First-principles data

Pu3CaTl4O12 in Im-3m was studied in r2SCAN+U, where its magnetisation equals 0.22 T.
PuNa2Rb3F9 in P-3m1 was studied in r²SCAN, where its magnetisation equals 0.17 T.
PtNi3Ca2 in R-3m was studied in r²SCAN, where its magnetisation equals 0.092 T and its spin polarisation at Fermi level equals -10 %.
Within r2SCAN+rVV10, TaCr3K3Se8 in R-3m is found to have a magnetisation of 0.32 T and a spin polarisation at Fermi level of 100 %.
Within r2SCAN+rVV10, PdLa7Cl12 in P-1 is found to have a magnetisation of 0.059 T.
Within r²SCAN, hexagonal VBaSe3 is found to have a magnetisation of 0.093 T and a spin polarisation at Fermi level of 89 %.
MnPaPu2O8 in P-1 was studied in r²SCAN, where its magnetisation equals 0.92 T.
MnPtGe in P-6m2 was studied in r²SCAN, where its magnetisation equals 0.99 T and its spin polarisation at Fermi level equals -29 %. When MnPtGe (P-62c) is measured, the saturation moment per atom is 1.1 μB (powder, 1.8 K, SQUID magnetometry).